Computed values

We ran DFT-LDA on NaAgH2O2 in C2 (remark: doubtful: it relaxed to a cell whose proportions differ from the given one's by over 8%) and found that its volume is 9.7 Å³ per atom.
Experimentally, ZrN (Fm-3m) has a work function of 3.9 eV. When a (001)-oriented surface of rock-salt zirconium nitride (9.1 Å thin film) is calculated with PW91, the work function is 2.15 eV.
We ran DFT (PBEsol) on a 2D sheet of vanadium tetrafluoride and found that its ionization energy is 7.21 eV.
We ran AM05 on a Mn dopant on a Co site in CaF2-type cobalt disilicide (sublattice concentration 1/8) and found that its density of states within about 0.4 eV of the Fermi level is 0.438 states/eV per atom, its spin polarisation near the Fermi level is -6.29 %, its net spin moment of the cell is 1.538 μB and its largest spin moment on one atom is 1.173 μB.
Experimentally, GeS0.5Se0.5 (alloy, Pnma) has a smallest direct gap of 1.38 eV (polarised absorption and photoreflectance). We ran GLLB-SC on orthorhombic ordered GeS₀.₅Se₀.₅ in Pmc2₁ and found that its calculated smallest direct gap is 1.802 eV.
When an In dopant on a Cd site in defect chalcopyrite cadmium gallium telluride (sublattice concentration 1/5) is calculated with DFT (PBE), the lattice constant a is 6.273 Å, the lattice constant c is 12.02 Å, the mean distance from the doped site to its 4 nearest neighbours is 2.904 Å and the change in volume per atom is 0.860 %.
We ran optB88-vdW on a (110)-oriented surface of tetragonal rhodium dioxide in P4₂/mnm (9.5 Å thin film) and found that its calculated band gap is 0.00 eV.
As measured, bulk AgIn0.5Ga0.5Se2 (alloy, I-42d) has a band gap of 1.4 eV (optical transmission edge). When a (100)-oriented surface of tetragonal ordered AgIn₀.₅Ga₀.₅Se₂ in I4̄ (9.0 Å thin film) is calculated with HSE06@PBE, the calculated band gap is 1.48 eV.
When a neutral Sn vacancy in monoclinic SnGe₄Si in C2 (24-atom simulation cell, with respect to the elemental phases) is calculated with r2SCAN meta-GGA (remark: doubtful: it includes the strain energy of another functional's geometry), the formation energy is 2.69 eV.
When a (010)-oriented surface of orthorhombic ordered Hf₀.₅Ti₀.₅Si in Pmc2₁ (5.1 Å thin film) is calculated with RPBE, the work function is 3.75 eV.
We ran DFT (PBE) on the (001) surface of ScGe in Cmcm (11.2 Å film) and found that its density of states within about 0.2 eV of the Fermi level is 0.548 states/eV per atom.
Experimentally, AgGaS2 (I-42d) has a band gap of 2.6 eV. When chalcopyrite silver gallium sulfide is calculated with DFT (PBE), the calculated band gap is 0.84 eV.